{"compound": "TlIn2GaTe4", "space_group": "#23", "method": "r2SCAN meta-GGA", "calculated energy band gap [eV]": 0.53}
{"compound": "InB3O6", "space_group": "#72", "method": "DD-r²SCANH with spin-orbit coupling", "calculated energy band gap [eV]": 6.01}
{"compound": "Mn2Fe3Ga3", "space_group": "Pmmm", "method": "r2SCAN meta-GGA", "calculated energy band gap [eV]": 0.00}
{"compound": "ScZr2In", "space_group": "#139", "method": "r2SCAN meta-GGA", "calculated energy band gap [eV]": 0.00}
{"compound": "Sc3Ni2Si3", "space_group": "#63", "method": "r2SCAN meta-GGA", "calculated energy band gap [eV]": 0.00}
{"compound": "Sn(SeO3)2", "space_group": "#14", "method": "r²SCAN+rVV10", "calculated energy band gap [eV]": 4.10}
{"compound": "ZrFe6Ge6", "space_group": "#191", "method": "r2SCAN meta-GGA", "calculated energy band gap [eV]": 0.00}
{"compound": "RbLaS2", "space_group": "#166", "method": "DD-r²SCANH with spin-orbit coupling", "calculated energy band gap [eV]": 4.22, "experimental value": "RbLaS2 (R-3m): band gap = 3.84 eV (doped, band edge in photoluminescence excitation)"}
{"compound": "Mg3MoO6", "space_group": "#146", "method": "G0W0 with spin-orbit coupling", "calculated energy band gap [eV]": 4.47}
{"compound": "Sr2YNbO6", "space_group": "#14", "method": "HSE06 hybrid DFT", "calculated energy band gap [eV]": 4.89, "experimental value": "band gap = 3.9 eV (powder, diffuse reflectance)"}
{"compound": "Be2Si2AsP3", "space_group": "#5", "method": "HSE06 hybrid DFT", "calculated energy band gap [eV]": 1.68}
{"compound": "GdZnSbO", "space_group": "#129", "method": "HSE06 hybrid DFT", "calculated energy band gap [eV]": 0.97}
{"compound": "WMo3Se8", "space_group": "#187", "method": "HSE06 hybrid DFT", "calculated energy band gap [eV]": 1.33}
{"compound": "Zn2TeSe", "space_group": "R3m", "method": "HSE06 hybrid DFT", "calculated energy band gap [eV]": 1.55, "experimental value": "ZnSe0.5Te0.5 (alloy, F-43m): band gap = 2.12 eV"}
{"compound": "Zr2MoPd", "space_group": "#225", "method": "r2SCAN meta-GGA", "calculated energy band gap [eV]": 0.00}
{"compound": "Bi2SeS2", "space_group": "#62", "method": "HSE06 hybrid DFT", "calculated energy band gap [eV]": 1.81}
{"compound": "HfSnO4", "space_group": "P2/c", "method": "HSE06 hybrid DFT", "calculated energy band gap [eV]": 5.20}
{"compound": "Nb3Mo5", "space_group": "#229", "method": "r2SCAN meta-GGA", "calculated energy band gap [eV]": 0.00}
{"compound": "Ca2Nb2O7", "space_group": "#227", "method": "an optimally tuned hybrid with spin-orbit coupling", "calculated energy band gap [eV]": 3.67, "experimental value": "Ca2Nb2O7 (phase not stated): band gap = 4.3 eV (powder)"}
{"compound": "double perovskite NaCa2IO6", "method": "DD-r²SCANH with spin-orbit coupling", "calculated energy band gap [eV]": 6.76}
{"compound": "NaCdAlF6", "space_group": "#62", "method": "DD-r²SCANH with spin-orbit coupling", "calculated energy band gap [eV]": 10.98}
{"compound": "Ti8ON7", "space_group": "#225", "method": "r2SCAN meta-GGA", "calculated energy band gap [eV]": 0.00}
{"compound": "Ta8Sn", "space_group": "#148", "method": "r2SCAN meta-GGA", "calculated energy band gap [eV]": 0.00}
{"compound": "Cd4OS3", "space_group": "#215", "method": "G0W0 with spin-orbit coupling", "calculated energy band gap [eV]": 1.54}
{"compound": "Ti3GeO8", "space_group": "P2/m", "method": "HSE06 hybrid DFT", "calculated energy band gap [eV]": 3.19}
{"compound": "Ag2GeO3", "space_group": "#19", "method": "HSE06 hybrid DFT", "calculated energy band gap [eV]": 1.29, "experimental value": "Ag2GeO3 (phase not stated): band gap = 1.8 eV"}
{"compound": "Cd2TeSe", "space_group": "#115", "method": "HSE06 hybrid DFT", "calculated energy band gap [eV]": 1.36}
{"compound": "α-Ga4GeO8", "space_group": "#12", "method": "HSE06 hybrid DFT", "calculated energy band gap [eV]": 4.25}
{"compound": "CsLaCdSe3", "space_group": "#63", "method": "r²SCAN+rVV10", "calculated energy band gap [eV]": 2.57}
{"compound": "AlOF", "space_group": "#62", "method": "r2SCAN meta-GGA", "calculated energy band gap [eV]": 6.18}
{"compound": "Sr2NiNbO6", "space_group": "#87", "method": "r2SCAN meta-GGA", "calculated energy band gap [eV]": 0.00}
{"compound": "MgNi2P", "space_group": "#62", "method": "r2SCAN meta-GGA", "calculated energy band gap [eV]": 0.00}